First-principles data

LDA run on Mg₃SiO (Imma, no. 74) finished: theoretical E_g = 0.00 eV
HSE06+D3 run on SO₂ (Aea2, no. 41) finished: volume per atom = 19.0 Å³ per atom [measured: volume 18.45 Å³/atom (143 K, diffraction)]
PET-OMAD-S+D3(BJ) (machine-learned potential) run on Sr₂GaP₂O₈F₂ (P2₁/c, no. 14), under biaxial strain of +0.75% in the (001) plane (remark: without LO-TO splitting) finished: highest Γ-point phonon frequency = 1042 cm⁻¹
mBEEF run on CrRhNi₂ (F222, no. 22), under biaxial strain of +1.2% in the (001) plane finished: theoretical E_g = 0.00 eV
HSE06 run on Rb₂AgYF₆ (Fm3̄m, no. 225) finished: theoretical min. direct gap = 5.075 eV, median photon energy of the optical transitions = 16.10 eV
r2SCAN run on ordered InSb₀.₅As₀.₅ (P6̄m2, no. 187), at p = 1 GPa finished: electronic density of states near the Fermi level (within about 0.4 eV) = 0.408 states/eV per atom
HSE06 run on SnGe₂SiS₈ (P4̄, no. 81), in the SnGe₂SiSe₈ lattice finished: strong optical absorption onset E_onset at 10 μm⁻¹ = 3.625 eV, reflectance (589 nm) = 17.67 %, n at 589 nm = 2.450, extinction coefficient at 589 nm = 0.000, n at 193 nm = 2.327, extinction coefficient at 193 nm = 1.831
r2SCAN run on Pb2SnZnTe4 (R-3m) finished: volume per atom = 31.2 Å³ per atom
PBEsol run on half-Heusler TiPtSn finished: density = 10.30 g cm⁻³, average nearest-neighbor distance = 2.666 Å, a-axis lattice constant = 6.156 Å, average distance from the Ti site to its 4 nearest neighbors = 2.666 Å [measured: a = 6.16 Å (diffraction)]
PET-OMat-S (machine-learned potential) run on ordered W₁.₅Mo₁.₅Pt (P4̄m2, no. 115) finished: lowest optical-branch frequency at the BZ center (negative for an imaginary mode) = 94.26 cm⁻¹
r2SCAN+D3(BJ) run on C₆H₁₂N₄O₈Ge (P1̄, no. 2) finished: E_f = -0.36 eV atom⁻¹
PET-MAD-S 1.6 (machine-learned potential) run on BeHgGe2P4 (Aem2) finished: E_f = -0.12 eV atom⁻¹